BTe3O3F15 (P63/m), +3% biaxial strain in the (0001) plane, other dimensions held | HSE06+D3 | mean nearest-neighbor separation: 1.748 Å | minimum first-shell distance around Te: 1.831 Å | largest Te–ligand distance in the first coordination shell: 1.880 Å
C12H10Cl2HgN2O4 (P-1), -4.5% biaxial strain parallel to (001) | DFT (LDA) (remark: doubtful) | m_h* (harmonic average over directions): 2.905 m_e
LiSb3O4Br2 (Amm2), +2% equibiaxial strain in (100), other strain components zero | DFT-HSE06 | computed lowest direct band-gap energy E_dir: 3.353 eV | m_h* (harmonic average over directions): 0.981 m_e | strain energy: 4.984 meV per atom | mean in-plane stress (negative in compression): 2.120 GPa
Pd6Cu2Zn (Fmmm) | r2SCAN+rVV10 | electronic DOS in a window of about ±0.2 eV centered on the Fermi energy: 0.710 states/eV per atom
Sr2SeI2 (R-3m) | BEEF-vdW | average volume per atom: 42.0 Å³ per atom
Mn2NiMoO6 (R3) | DFT-r2SCAN (remark: doubtful) | electronic DOS in a window of about ±0.2 eV centered on the Fermi energy: 0.411 states/eV per atom | highest spin moment of any atom: 4.248 μ_B
InMnVF6 (P312), -1.2% uniaxial strain along [11-20] | DFT-PBEsol | net magnetic moment μ: 0.78 μB per atom
AgC5N6H3 (P21/c), +1.2% uniaxial strain along [001] | DFT-r2SCAN | unit cell dimension b: 12.48 Å | unit-cell edge length c: 14.67 Å | theoretical density: 2.616 g/cm³ | mean nearest-neighbor separation: 1.293 Å | minimum first-shell distance around H: 1.082 Å | largest H–ligand distance in the first coordination shell: 1.085 Å [measured: AgC5N6H3 (P21/c): a = 3.546, b = 12.373, c = 14.679 Å (single crystal, single-crystal X-ray diffraction, on the paper's own axes)]
Rb2CuBr7 (I4/mmm) | DFT-HSE06 | theoretical density: 3.686 g/cm³ | mean nearest-neighbor separation: 2.714 Å | a-axis length: 7.924 Å | unit-cell edge length c: 11.39 Å | mean distance d_avg of the 4 nearest atoms from the Cu site: 2.327 Å
Pd3GeSe5 (R3) | DFT-PBEsol | E_form: -0.30 eV per atom
LaLuCu2O5 (Cm), uniaxially strained by +3.6% along [010] | DFT-PBEsol | average volume per atom: 12.9 Å³ per atom
Al5BNP3As2 (Pm), +1% biaxial strain in the (100) plane | DFT-HSE06 | computed band-gap energy: 0.69 eV
La4RhLi3 (Pmm2), at the lattice parameters of La4RhCu3 | DFT-PBEsol | bulk modulus B_0: 38 GPa
MgSiS3 (C2/c) | DFT-HSE06 | computed lowest direct band-gap energy E_dir: 3.134 eV
GaAl2N3 (Imm2) | DFT-HSE06 | onset of the high-absorption region (α ≥ 10/μm): 5.487 eV | reflectance (589 nm): 12.62 % | refractive index at 589 nm: 2.102 | k (589 nm): 0.000 | refractive index at 193 nm: 2.640 | k (193 nm): 0.271 [measured: GaAl2N3 (alloy, P63mc): refractive index 2.176 (film, in the basal plane, prism coupling at 632.8 nm)]
Pd2AlSn (P21/c), uniaxially strained by -2.4% along [001] | BLYP | computed band-gap energy: 0.00 eV